{"compound": "tetragonal Na3PS4", "space_group": "P-421c", "method": "DD-r2SCANH", "calculated energy gap [eV]": 4.32, "measured": "band gap = 4.05 eV (powder, UV-vis diffuse reflectance)"}